Calculated properties

[GW (G₀W₀@PBE)] zinc-blende gallium mononitride (F-43m): calculated smallest direct gap = 2.769 eV; vs lab value: band gap 3.28 eV (zincblende)
[PBE+U] LaMn3B4O12 (R32): atomic volume = 11 Å³/atom
[r2SCAN+rVV10] ScBa2BiO6 (Fm-3m), P4/mmm order with 100% unlike pairs (remark: doubtful: it includes the strain energy of another functional's geometry): formation energy = -2.8 eV/atom
[r²SCAN] B2 NiTi (Pm-3m): atomic volume = 13 Å³/atom; vs lab value: NiTi (P21/m): volume 13.69 Å³/atom (diffraction)
[GFN1-xTB (tight binding)] 14H-carborundum, +1.5% biaxial strain in the (10-10) plane: E_strained − E_unstrained = 6.995 meV/atom, direction-averaged in-plane stress σip (positive for tension) = 6.509 GPa
[PBE] strontianite (strontium carbonate) (Pnma): electron effective mass = 1.05 mₑ
[PBE+D3] ordered Ba0.5Ca0.5FCl (R3m): formation energy = -3.4 eV/atom
[PET-OMat-S (machine-learned potential)] MgVCrO4 (Imma): atomic volume = 11 Å³/atom
[WC] BaTiO3 (Amm2), +3% uniaxial strain along [010]: calculated Eg = 2.3 eV; vs lab value: BaTiO3 (P4mm): band gap 3.3 eV (n-type)
[optB88-vdW] PtMn (P4/mmm), +1% biaxial strain in the (110) plane, other dimensions held (remark: not the ground state): DOS within ~0.2 eV of EF = 0.481 states/eV per atom, mean magnitude of the group velocity on the Fermi surface = 5.504 10⁵ m/s, spin polarization around the Fermi energy = -33.77 %, largest single-site spin moment (m_max) = 3.819 μ_B, E_strained − E_unstrained = 3.371 meV/atom, direction-averaged in-plane stress σip (positive for tension) = 3.678 GPa; vs lab value: unstrained PtMn (P4/mmm): ordered moment 4.3 μB (powder, for Mn, 295 K, neutron diffraction)
[PBE] MnFeNi6 (P4/mmm): magnetization M = 1.3 μB/atom
[MS2] Ge2COS (Cc), +1.5% biaxial strain in the (001) plane, other dimensions held: electron effective mass = 0.35 mₑ